{"formula": "Cd4GeS6", "sg": "Cc", "case": "on the lattice of Cd4SiS6", "xc": "r2SCAN+rVV10", "calculated smallest direct gap [eV]": 1.871, "measured": "unstrained Cd4GeS6 (Cc): band gap 2.49 eV (single crystal, direct, photocurrent quantum yield spectra)"}
{"formula": "RbSn2Sb3O12", "sg": "R-3", "xc": "PBEsol", "calculated smallest direct gap [eV]": 1.801}
{"formula": "magnesium metagermanate", "sg": "Cm", "case": "strained +4.5% in shear between [010] and [100]", "xc": "PBEsol", "remark": "doubtful: the gap is so narrow that the bands may be crossed or inverted", "calculated smallest direct gap [eV]": 0.228, "measured": "unstrained MgGeO3 (Pbca): optical gap 5.68 eV (polycrystal, 295 K, diffuse reflectance)"}
{"formula": "NaLaHf2O6", "sg": "P4/mmm", "case": "at 12 GPa", "xc": "PBE", "remark": "doubtful", "calculated smallest direct gap [eV]": 3.822}
{"formula": "Ga2AlAs3", "sg": "P3m1", "case": "biaxial ε_∥ = +1.6%, (0001) plane", "xc": "GW (G₀W₀@PBE)", "calculated smallest direct gap [eV]": 0.858}
{"formula": "silica", "sg": "P6322", "case": "biaxial ε_∥ = -1.5%, (11-20) plane", "xc": "HSE06@PBE", "remark": "doubtful: the cell may not be fully relaxed", "calculated smallest direct gap [eV]": 7.323, "measured": "unstrained SiO2 (P42/mnm): optical gap 8.75 eV (single crystal, 290 K, optical absorption threshold)"}
{"formula": "ordered In0.5Al0.5N", "sg": "Pmc21", "xc": "PBE+D3", "calculated smallest direct gap [eV]": 1.433, "measured": "In0.5Al0.5N (alloy, wurtzite, P63mc): optical gap 2.56 eV (film, sputtered on sapphire, degenerate n-type 10^20-10^21 cm-3, Burstein-Moss shifted)"}
{"formula": "SnSi5Ge6", "sg": "C2", "xc": "PBE", "calculated smallest direct gap [eV]": 0.555}
{"formula": "ordered LuIn0.5Ga0.5O3", "sg": "P-3m1", "xc": "PBE", "calculated smallest direct gap [eV]": 1.046}
{"formula": "InAlP2", "sg": "P-4m2", "case": "+0.8% uniaxial strain along [001]", "xc": "GW (G₀W₀@PBE)", "calculated smallest direct gap [eV]": 2.478, "measured": "In0.5Al0.5P (zincblende random alloy, F-43m): smallest direct gap 2.6 eV (film, low-temperature optical absorption)"}
{"formula": "HfZrSnSe6", "sg": "P3m1", "xc": "LAK", "calculated smallest direct gap [eV]": 1.529}
{"formula": "ordered TiNCl0.5Br0.5", "sg": "Pmm2", "case": "biaxially strained by +1.5% in the (001) plane, cell otherwise fixed", "xc": "HSE06", "calculated smallest direct gap [eV]": 1.470}